{"formula": "CuAl7", "sg": "C2/m", "case": "-2.4% biaxial strain in the (001) plane", "xc": "PBEsol", "density of states within about 0.2 eV of the Fermi level [states/eV per atom]": 0.366, "energy relative to the unstrained cell [meV/atom]": 9.072, "mean in-plane stress, positive in tension [GPa]": -3.641}
{"formula": "YNi3", "sg": "Pm-3m", "xc": "PBEsol", "density of states within about 0.2 eV of the Fermi level [states/eV per atom]": 1.070, "mean Fermi velocity [10⁵ m/s]": 2.101, "spin polarisation near the Fermi level [%]": -25.72, "shear modulus (Hill average) [GPa]": 59.27, "Young's modulus (Hill average) [GPa]": 155.2, "elastic constant C11 [GPa]": 195.0}
{"formula": "FeCoB2", "sg": "P21/m", "case": "-3% biaxial strain in the (100) plane", "xc": "PBEsol", "density of states within about 0.2 eV of the Fermi level [states/eV per atom]": 0.617, "spin polarisation near the Fermi level [%]": -66.21, "largest spin moment on one atom [μB]": 0.959, "energy relative to the unstrained cell [meV/atom]": 22.69, "mean in-plane stress, positive in tension [GPa]": -16.30}
{"formula": "TiVO4", "sg": "Imm2", "xc": "WC", "density of states within about 0.2 eV of the Fermi level [states/eV per atom]": 0.455, "spin polarisation near the Fermi level [%]": 95.24, "largest spin moment on one atom [μB]": 0.949}
{"formula": "TiNbMo2", "sg": "C2/m", "xc": "LDA", "density of states within about 0.2 eV of the Fermi level [states/eV per atom]": 1.062, "mean Fermi velocity [10⁵ m/s]": 4.794, "shear modulus (Hill average) [GPa]": 63.90, "Young's modulus (Hill average) [GPa]": 174.9, "Poisson's ratio (Hill average)": 0.368, "longitudinal speed of sound in a polycrystal [km/s]": 5.892}
{"formula": "CoIrGeSi", "sg": "Pmn21", "xc": "PBE", "density of states within about 0.2 eV of the Fermi level [states/eV per atom]": 0.684}
{"formula": "Ni2GaSb", "sg": "Pmn21", "xc": "PBEsol", "density of states within about 0.2 eV of the Fermi level [states/eV per atom]": 0.315}
{"formula": "Eu2STe", "sg": "P4/mmm", "case": "-2% uniaxial strain along [001]", "xc": "PBE", "remark": "doubtful", "density of states within about 0.2 eV of the Fermi level [states/eV per atom]": 0.686, "spin polarisation near the Fermi level [%]": 83.88}
{"formula": "ZrTi3N4", "sg": "Cmmm", "xc": "PBEsol", "density of states within about 0.2 eV of the Fermi level [states/eV per atom]": 0.440}
{"formula": "fluorite-type CoSi2", "sg": "Fm-3m", "case": "-0.75% biaxial strain in the (110) plane", "xc": "PBE", "density of states within about 0.2 eV of the Fermi level [states/eV per atom]": 0.337, "mean Fermi velocity [10⁵ m/s]": 7.515}
{"formula": "Ru7Ni", "sg": "P4/mmm", "xc": "LDA", "density of states within about 0.2 eV of the Fermi level [states/eV per atom]": 1.907}
{"formula": "InSbTe3", "sg": "Immm", "case": "at 6 GPa", "xc": "LDA", "remark": "doubtful", "density of states within about 0.2 eV of the Fermi level [states/eV per atom]": 0.330}
{"formula": "NbW2Mo", "sg": "Pmmm", "case": "-0.5% biaxial strain in the (001) plane", "xc": "PBE", "density of states within about 0.2 eV of the Fermi level [states/eV per atom]": 0.432, "mean Fermi velocity [10⁵ m/s]": 7.500, "mean in-plane stress, positive in tension [GPa]": -2.134}
{"formula": "TiMo6Al", "sg": "Pm-3", "case": "+3% uniaxial strain along [111]", "xc": "RPBE", "density of states within about 0.2 eV of the Fermi level [states/eV per atom]": 0.744, "energy relative to the unstrained cell [meV/atom]": 8.067, "uniaxial stress, positive in tension [GPa]": 5.396}
{"formula": "CdGePSb", "sg": "R3m", "case": "on the lattice of CdGePAs", "xc": "r2SCAN", "remark": "doubtful", "density of states within about 0.2 eV of the Fermi level [states/eV per atom]": 0.479}
{"formula": "PtCuAl2", "sg": "P-3m1", "xc": "PBEsol", "density of states within about 0.2 eV of the Fermi level [states/eV per atom]": 0.404, "mean Fermi velocity [10⁵ m/s]": 8.494}
{"formula": "SnHgSTe", "sg": "Pmm2", "xc": "PBEsol", "density of states within about 0.2 eV of the Fermi level [states/eV per atom]": 0.179, "mean Fermi velocity [10⁵ m/s]": 5.900}
{"formula": "fcc Pt", "xc": "PBEsol", "density of states within about 0.2 eV of the Fermi level [states/eV per atom]": 1.779, "mean Fermi velocity [10⁵ m/s]": 4.308, "Drude plasma energy (mean over directions) [eV]": 8.941, "resistivity times mean free path, ρλ (mean over directions) [10⁻¹⁶ Ω m²]": 3.419, "experiment": "plasma energy 5.15 eV (fcc, optical)"}
{"formula": "VMo3N4", "sg": "P-3m1", "xc": "LDA", "density of states within about 0.2 eV of the Fermi level [states/eV per atom]": 0.412}
{"formula": "PtSi", "sg": "P63/mmc", "xc": "LDA", "density of states within about 0.2 eV of the Fermi level [states/eV per atom]": 0.354, "mean Fermi velocity [10⁵ m/s]": 8.765}
{"formula": "Cr3Ge", "sg": "Pm-3m", "case": "-1.5% biaxial strain in the (111) plane", "xc": "PBEsol", "remark": "doubtful: the average over energy may be far from the value at the Fermi level itself, and can even change the other way", "density of states within about 0.2 eV of the Fermi level [states/eV per atom]": 1.399}
{"formula": "Ti2GaAl", "sg": "P4/mmm", "case": "+0.75% biaxial strain in the (001) plane", "xc": "PBEsol", "density of states within about 0.2 eV of the Fermi level [states/eV per atom]": 0.801, "energy relative to the unstrained cell [meV/atom]": 1.014, "mean in-plane stress, positive in tension [GPa]": 1.400}
{"formula": "Sr2TiMnS6", "sg": "Fm-3m", "xc": "TPSS", "density of states within about 0.2 eV of the Fermi level [states/eV per atom]": 0.312, "spin polarisation near the Fermi level [%]": -27.16, "largest spin moment on one atom [μB]": 2.503}
{"formula": "rutile RuO2", "case": "+1.2% biaxial strain in the (001) plane", "xc": "r2SCAN", "density of states within about 0.2 eV of the Fermi level [states/eV per atom]": 0.525}
{"formula": "La3V3Tl2C2", "sg": "P-4m2", "xc": "PBE", "density of states within about 0.2 eV of the Fermi level [states/eV per atom]": 0.733, "spin polarisation near the Fermi level [%]": 29.15}
{"formula": "PdIn2Zn", "sg": "Pmm2", "xc": "r2SCAN", "density of states within about 0.2 eV of the Fermi level [states/eV per atom]": 0.277, "mean Fermi velocity [10⁵ m/s]": 9.132}
{"formula": "CaHfAg2Sn4", "sg": "P4/mmm", "case": "-1% uniaxial strain along [110]", "xc": "PBEsol", "density of states within about 0.2 eV of the Fermi level [states/eV per atom]": 0.419, "energy relative to the unstrained cell [meV/atom]": 0.757, "uniaxial stress, positive in tension [GPa]": -1.005}
{"formula": "LiCd", "sg": "Pm-3m", "xc": "r2SCAN", "density of states within about 0.2 eV of the Fermi level [states/eV per atom]": 0.293}
{"formula": "HfSiGe2", "sg": "P-4m2", "xc": "r2SCAN", "density of states within about 0.2 eV of the Fermi level [states/eV per atom]": 0.298, "mean Fermi velocity [10⁵ m/s]": 3.297}
{"formula": "Co2Si", "sg": "Fm-3m", "xc": "LDA", "density of states within about 0.2 eV of the Fermi level [states/eV per atom]": 1.394, "mean Fermi velocity [10⁵ m/s]": 3.070, "spin polarisation near the Fermi level [%]": -17.45, "largest spin moment on one atom [μB]": 0.126}
{"formula": "tetragonal SrRuO3", "sg": "I4/mcm", "case": "-2.4% biaxial strain in the (001) plane", "xc": "vdW-DF-cx", "density of states within about 0.2 eV of the Fermi level [states/eV per atom]": 0.637, "spin polarisation near the Fermi level [%]": -9.77, "largest spin moment on one atom [μB]": 0.929, "experiment": "unstrained SrRuO3 (Pnma): ordered moment 1.4 μB (for Ru, neutron powder diffraction)"}
{"formula": "HfNbN2", "sg": "C2/m", "case": "+2.4% uniaxial strain along [100]", "xc": "PBEsol", "density of states within about 0.2 eV of the Fermi level [states/eV per atom]": 0.341}